Q: What does rev-vdW-DF2 give for Ba2GdInSe5 (space group Cmc21)?
A: The lattice constant a is 4.298 Å, the lattice constant b is 18.835 Å and the lattice constant c is 13.280 Å.
Experiment gives Ba2GdInSe5 (Cmc21) a = 4.269, b = 18.79, c = 13.269 Å (153 K, diffraction, on the paper's own axes).

Task: estimate the PBE0 result for wurtzite ZnS (space group P63mc).
Answer: calculated least direct gap 4.03 eV
Experimentally, ZnS (P63mc) has a band gap of 3.91 eV (2H, 2 K, gap at Gamma).

Task: estimate the PBE+U result for NiO (space group Fm-3m).
Answer: bulk modulus 181 GPa
When NiO (Fm-3m) is measured, the bulk modulus is 170.4 GPa (rhombohedrally distorted rock salt, single crystal, single-crystal x-ray diffraction under pressure).

Q: What does PET-OMat (a learned potential that was trained on PBE), at its own relaxed structure and not DFT's give for Cu<sub>2</sub>MnIn (space group Fm-3m)?
A: The formation energy is 0.08 eV/atom.

Q: What does DD-r2SCANH give for zircon-type neodymium orthovanadate (structure relaxed at the r²SCAN level) (remark: 4f levels left out)?
A: The calculated least direct gap is 5.63 eV.
In the lab, it shows an optical gap of 3.72 eV (at room temperature, by reflectance and optical absorption, on a single crystal).

Task: estimate the r2SCAN+rVV10 result for HfAu<sub>3</sub> (space group Pmmn).
Answer: lattice constant a 4.802 Å, lattice constant b 6.020 Å and lattice constant c 4.900 Å

Q: What does DFT (r2SCAN) give for rock-salt sodium fluoride (space group Fm-3m) (remark: without LO-TO splitting)?
A: The highest zone-center phonon is 262 cm-1.
Experiment gives it a highest zone-centre phonon of 250.5 cm⁻¹.

Task: estimate the B3LYP result for Ag2Nb(S2)(P2S6) (space group Pnma).
Answer: calculated band gap 3.11 eV

Task: estimate the hybrid DFT (HSE06) result for tetragonal dimanganese antimonide (space group P4/nmm).
Answer: formation energy -0.21 eV/atom
As measured, it has a formation enthalpy of -27.6 kJ/mol, or -0.09535 eV/atom (powder, 298 K, high-temperature direct synthesis calorimetry).

Q: What does DFT (PBEsol) give for spinel CdIn2O4 (space group Fd-3m)?
A: The formation energy is -1.51 eV/atom.

Q: What does an optimally tuned hybrid with spin-orbit coupling give for KAg<sub>2</sub>SbS<sub>3</sub> (space group P-1) (structure relaxed at the r²SCAN level)?
A: The calculated least direct gap is 3.00 eV.

Task: estimate the DFT (PBE) result for rock-salt strontium monotelluride (space group Fm-3m).
Answer: volume 37.9 Å³/atom

Q: What does PBEsol-1/2 give for tetragonal strontium tungsten oxide (structure relaxed at the r²SCAN level)?
A: The calculated least direct gap is 5.92 eV.

Q: What does r2SCAN+D3 give for rock-salt praseodymium monoarsenide?
A: The formation energy is -1.78 eV/atom.
Experiment gives it a formation enthalpy of -73.4 kcal/mol (NaCl structure).

Task: estimate the rVV10 result for C15 ZrCr<sub>2</sub> (space group Fd-3m).
Answer: magnetic moment 0.00 μB/atom

Task: estimate the PBE+D3 result for wolframite-type manganese(II) molybdate (remark: D3 may have made this false).
Answer: electronic permittivity 14.0